Computed values

C₁₈H₁₅NO₂ [P2₁] by DFT (LDA) -> computed Eg (direct) 3.043 eV
Ge4SiC5 [Cm] by DFT (r2SCAN) -> formation energy 0.56 eV/atom
B1 Y1 [Cmcm] by SevenNet-l3i5 (machine-learned potential) -> volume 18.0 A^3/atom
InGaZnO4 [R3m], -1.5% biaxial strain in the (11-20) plane by r²SCAN+D4 -> computed electronic band gap 1.76 eV; vs measured: unstrained InGaZnO4 (R-3m): band gap 3.27 eV (powder, optical gap)
hcp V [P63/mmc] by PET-OMat-S (machine-learned potential) -> volume 13.9 A^3/atom; vs measured: V (Im-3m): volume 13.85 Å³/atom (diffraction)
F1 Sm1 Te1 [P4/nmm] by DFT (PBEsol) -> net magnetization 1.76 μB per atom
Ge3 Se5 Sn2 [Immm], +1.5% biaxial strain in the (001) plane by vdW-DF2 -> volume 28.6 A^3/atom
Ag9 Ni1 Ta2 [P4/mmm] by PBEsol+DMFT -> long-time d-shell moment in the paramagnet (maximum over sites) 0.629 μ_B, largest instantaneous d-shell magnetic moment 1.008 μ_B, quasiparticle mass enhancement 1.119
Hg1 Mg3 S1 Te3 [R3m] by hybrid DFT (HSE06) -> computed Eg (direct) 1.299 eV
Ge3 Ni2 Si1 [Aem2], at 6 GPa by DFT (r2SCAN) -> volume 13.7 A^3/atom
Cu1 Os2 Rh5 [I4/mmm], on the lattice of Fe2Rh5Cu by DFT (PBEsol) -> average DOS within approximately ±0.4 eV of the Fermi level 1.221 states/eV per atom
Fe1 Ga1 Zr4 [P4/mcc] by DFT (PBEsol) -> average DOS within approximately ±0.4 eV of the Fermi level 1.276 states/eV per atom
Rh2O3(II)-type Fe2O3 [Pbcn], -2.25% biaxial strain in the (100) plane by rigid-ion Morse (force field) -> elastic strain energy 13.71 meV/atom, mean in-plane stress σ∥ (positive = tensile) -10.78 GPa
C7H3ClN2O2 [P-1], +2.25% biaxial strain in the (001) plane, other dimensions held by DD-RSH-CAM -> computed electronic band gap 5.90 eV
Bi2 Ni1 O6 [Pnnm] by DFT (r2SCAN) -> cell length a 5.311 Å, cell length b 5.553 Å, lattice constant c 8.488 Å, D_calc 7.598 g/cm3, mean distance to the closest neighbouring atom 1.948 Å
Ag3 Al2 La1 [P6/mmm] by hybrid DFT (HSE06) -> volume 20.5 A^3/atom; vs measured: volume 20.21 Å³/atom (diffraction)